1. Sc₂HfZrN₂O₄ [C2]: PBEsol minimum optical phonon frequency ω_min at the Γ point (imaginary modes negative) 45.30 cm-1, mean electronic dielectric constant ε_∞ 6.393, n_avg (long-wavelength limit, mean over directions) 2.528
2. NbRuSi [P-6m2], +2% biaxial strain in the (10-10) plane: PBEsol DOS near E_F (about ±0.2 eV) 0.548 states/eV per atom, average Fermi velocity 5.126 10⁵ m/s, E_strained − E_unstrained 13.54 meV atom⁻¹, mean in-plane stress σ_∥ (positive = tensile) 7.188 GPa
3. BaGeO₃ [R-3], -0.5% biaxial strain in the (11-20) plane: PBEsol (remark: without LO-TO splitting) maximum zone-center phonon frequency (no LO-TO splitting) 670 cm-1
4. La₃GeS₂ [P-3m1]: PBEsol ΔE_f -1.7 eV atom⁻¹
5. ZnN6 [P21/c], +1% biaxial strain in the (001) plane: r2SCAN+D3(BJ) a-axis lattice constant 3.475 Å, b 16.25 Å, unit-cell edge length c 7.256 Å, mass density 2.608 g cm⁻³, average nearest-neighbor distance 1.279 Å, d_min(Zn–first shell) 1.982 Å; vs lab value: ZnN6 (P21/c): a = 3.459, b = 16.261 Å (experimental cell quoted from ICSD 430428, on the paper's own axes)
6. Mg₂ZnN₂ [I4/mmm], -3.6% biaxial strain in the (100) plane: r2SCAN unit-cell edge length c 11.72 Å, mass density 4.241 g cm⁻³, average nearest-neighbor distance 1.900 Å, d_min(N–first shell) 1.790 Å, longest N bond length in the first coordination shell 1.790 Å, lattice strain perpendicular to the (100) planes 1.066 %
7. MgHg₃SSe₂Te [Cm], +2.4% biaxial strain in the (100) plane: HSE06 cell volume per atom 30 A^3/atom
8. SrMgS2O8 [R-3]: RS-DDH theoretical bandgap energy 10.2 eV
9. Cu₂MoBr₆ [R-3], +2.4% biaxial strain in the (0001) plane: r2SCAN+D3(BJ) minimum optical phonon frequency ω_min at the Γ point (imaginary modes negative) 44.33 cm-1
10. RbNa₄AuP₂ [R-3m]: r2SCAN cell volume per atom 26 A^3/atom
11. VInAsF₆ [P3], on the lattice of VInSbF6: r2SCAN (remark: without LO-TO splitting) maximum zone-center phonon frequency (no LO-TO splitting) 562 cm-1
12. MgPtCu₂ [P4/mmm]: SCAN cell volume per atom 13 A^3/atom